First-principles data

Calculations on Sr$_{2}$FeO$_{2}$F$_{2}$ (I4/mmm, tetragonal) (under uniaxial strain of -1.2% in the [110] direction) with DFT (PBEsol) yield a net moment of 0.44 μB/atom.
Calculations on ZrTiGe$_{2}$Te$_{2}$ (P4mm, tetragonal) with rMS-RPBEl yield an energy of formation of -0.73 eV/atom.
Calculations on AgRhS2 (P-3m1) with r2SCAN meta-GGA (remark: without LO-TO splitting) yield a top optical phonon of 308 cm-1.
With rVV10, we obtain for AlPSeS$_{2}$ (C2/m, monoclinic) a volume of 24.2 Å³/atom.
Calculations on Hf$_{2}$Ge (I4/mcm, tetragonal) (under uniaxial strain of -1% in the [110] direction) with OFR2 yield a density of states within about 0.2 eV of the Fermi level of 0.372 states/eV per atom, an energy relative to the unstrained cell of 1.568 meV/atom and a uniaxial stress, positive in tension of -2.291 GPa.
With SevenNet-l3i5 (machine-learned potential), we obtain for Na$_{2}$CuGaF$_{6}$ (C2/m, monoclinic) a bulk modulus of 34 GPa.
Calculations on RbBiO$_{2}$ (C2/c, monoclinic) with DFT (PBEsol) yield a highest zone-centre vibration of the computed cell of 531.8 cm⁻¹.
With DFT (PBEsol), we obtain for CdZn$_{2}$S$_{2}$Se (C222, orthorhombic) (biaxial ε$_{∥}$ = +0.5%, (001) plane) a lowest optical phonon at the zone centre (negative if imaginary) of 29.02 cm⁻¹.
With DFT (PBEsol), we obtain for Li3P (Pm-3n) a volume of 13.1 Å³/atom. When Li3P (P63/mmc) is measured, the volume is 14.63 Å³/atom (167 K, diffraction).
With DFT (PBEsol), we obtain for Ni$_{4}$BC (P4/mmm, tetragonal) a bulk modulus of 271 GPa.
Calculations on Hf$_{2}$AlN$_{3}$ (Immm, orthorhombic) (in the Hf$_{2}$ZrN$_{3}$ lattice) with DFT (PBEsol) (remark: without LO-TO splitting) yield a top optical phonon of 566 cm-1.
With r2SCAN meta-GGA, we obtain for In$_{5}$GaP$_{5}$Bi (Pmm2, orthorhombic) (remark: without LO-TO splitting) a top optical phonon of 330 cm-1.
Calculations on TiWSi (P4/nmm, tetragonal) (in the TiVSi lattice) with optB88-vdW yield a density of states within about 0.2 eV of the Fermi level of 0.542 states/eV per atom.
Calculations on Mg$_{2}$CdZnTe$_{3}$Se (Pmm2, orthorhombic) with r2SCAN meta-GGA yield a mean distance from Se to its 4 nearest neighbours of 2.579 Å.
With rVV10, we obtain for MnGa$_{4}$ (Im-3m, cubic) (biaxial ε$_{∥}$ = +2%, (111) plane) a net moment of 0.00 μB/atom.
With HSE06 hybrid DFT, we obtain for B2 MgSc (Pm-3m, cubic) a volume of 23.3 Å³/atom.